Simulation summary

Task: estimate the rVV10 result for Ti2SSe3 in P-1.
Answer: lowest optical phonon at the zone centre (negative if imaginary) 31.04 cm⁻¹

Q: What does PBEsol give for NaCuZnSnSe4 in I-4?
A: The formation energy is -0.50 eV/atom.

Q: What does r2SCAN give for Ca2Ga3Zn in Cm?
A: The density is 4.727 g/cm³, the mean distance to the nearest neighbour is 2.750 Å, the lattice constant a is 10.57 Å, the lattice constant b is 4.452 Å, the lattice constant c is 7.330 Å and the β of the conventional cell is 133.7 °.

Task: estimate the PBEsol result for WTa2VC3 in R3m.
Answer: phonon-limited resistivity at 300 K 52.2 μΩ cm

Task: estimate the PBEsol result for InGaAlN3 in P3m1 (-1% biaxial strain in the (11-20) plane) (remark: without LO-TO splitting).
Answer: highest zone-center phonon frequency 757 cm-1

Task: estimate the r2SCAN result for CdMgZnS3 in Cc.
Answer: static dielectric constant 7.9

Q: What does HSE06 give for Pd in R-3m?
A: The volume is 15.0 Å³/atom.
When Pd (Fm-3m) is measured, the volume is 14.75 Å³/atom (diffraction).

Q: What does r2SCAN+D3(BJ) give for Li3TlI4 in Cmmm?
A: The highest zone-centre vibration of the computed cell is 246.4 cm⁻¹.

Q: What does SevenNet-0 (machine-learned potential) give for BaCuIn3 in Pm-3m (remark: without LO-TO splitting)?
A: The highest zone-center phonon frequency is 153 cm-1.

Task: estimate the r2SCAN result for BaSr2Au3O6 in C2/m.
Answer: volume 20.9 Å³/atom

Task: estimate the HSE12 result for LaSc3S4 in Pm-3m (-1.5% biaxial strain in the (001) plane).
Answer: calculated band gap 0.00 eV

Q: What does MACE-MPA-0 (machine-learned potential) give for SrHfO3 in Cmcm (+3% biaxial strain in the (010) plane, other dimensions held)?
A: The energy relative to the unstrained cell is 26.59 meV/atom and the mean in-plane stress, positive in tension is 9.576 GPa.

Q: What does PBEsol give for HfZr2Ru3 in P4/mmm?
A: The lowest optical phonon at the zone centre (negative if imaginary) is 79.53 cm⁻¹.

Q: What does r2SCAN+SOC give for CaIrAl4Si2 in P4/mmm?
A: The density of states within about 0.2 eV of the Fermi level is 0.187 states/eV per atom.

Q: What does HSE06 give for Mn3ZnN antiperovskite?
A: The lowest optical phonon at the zone centre (negative if imaginary) is 148.5 cm⁻¹.

Q: What does PBEsol give for Zn5S3Te2 in C2 (+3% uniaxial strain along [010]) (remark: without LO-TO splitting)?
A: The highest zone-center phonon frequency is 309 cm-1.

Q: What does r2SCAN give for L12 Ni3Sn in Pm-3m (+0.8% uniaxial strain along [001])?
A: The density is 9.732 g/cm³, the mean distance to the nearest neighbour is 2.601 Å, the shortest distance from Ni to its first shell of neighbours is 2.601 Å, the longest distance from Ni to its first shell of neighbours is 2.615 Å and the mean transverse strain is -0.271 %.

Q: What does r2SCAN give for NiZnGa in Imma?
A: The formation energy is -0.28 eV/atom.

Task: estimate the r2SCAN result for PtCu3 in Pmmm.
Answer: volume 12.6 Å³/atom

Q: What does r2SCAN give for BeHgZn2S4 in I-42m (remark: without LO-TO splitting)?
A: The highest zone-center phonon frequency is 531 cm-1.

Q: What does AM05 give for MoCoSi in P-62m?
A: The formation energy is -0.52 eV/atom.

Q: What does MACE-MPA-0 (machine-learned potential) give for GaAl4P3As2 in R3m (remark: without LO-TO splitting)?
A: The highest zone-center phonon frequency is 432 cm-1.

Task: estimate the PBEsol result for VRuIrGa in F-43m.
Answer: volume 13.4 Å³/atom

Q: What does r2SCAN+SOC give for TiW2Ru5Al2 in P4/mmm?
A: The formation energy is -0.44 eV/atom.